Computed values

Q: What does DD-r²SCANH with spin-orbit coupling give for luzonite-type Ga0.75Al0.25As?
A: The calculated band gap is 1.6 eV.
In experiments on Ga0.75Al0.25As (alloy, F-43m), the band gap is 1.81 eV (film, 300 K, direct, reflectivity).

Q: What does DFT-r2SCAN give for orthorhombic C4GaTi6 (Cmcm)?
A: The calculated band gap is 0.0 eV.

Q: What does DFT-r2SCAN give for tetragonal Ge3La2Ni4Zn (P-4m2)?
A: The calculated band gap is 0.0 eV.

Task: estimate the an optimally tuned hybrid with spin-orbit coupling result for tetragonal CuLaOSe (P4/nmm).
Answer: calculated band gap 3.0 eV
In the lab, it shows a band gap of 2.82 eV.

Task: estimate the DFT-HSE06 result for double perovskite O6SbSr2Y.
Answer: calculated band gap 5.8 eV

Task: estimate the DFT-HSE06 result for monoclinic ZrO2 (P21/c).
Answer: calculated band gap 5.2 eV
In experiments on it, the band gap is 5.5 eV.

Task: estimate the DFT-r2SCAN result for ReB2-type B2Mn (spin-paired calculation).
Answer: calculated band gap 0.0 eV
Experiment gives B2Mn (P6/mmm) a band gap of 0 eV (a metal, no gap).

Task: estimate the DFT-HSE06 result for rhombohedral Cd3Cl8Na2 (R-3m).
Answer: calculated band gap 5.0 eV

Task: estimate the DFT-HSE06 result for ScAlCO (P63mc).
Answer: calculated band gap 2.2 eV

Q: What does DD-r²SCANH with spin-orbit coupling give for tetragonal CuIn3P2S2 (P-4m2)?
A: The calculated band gap is 0.9 eV.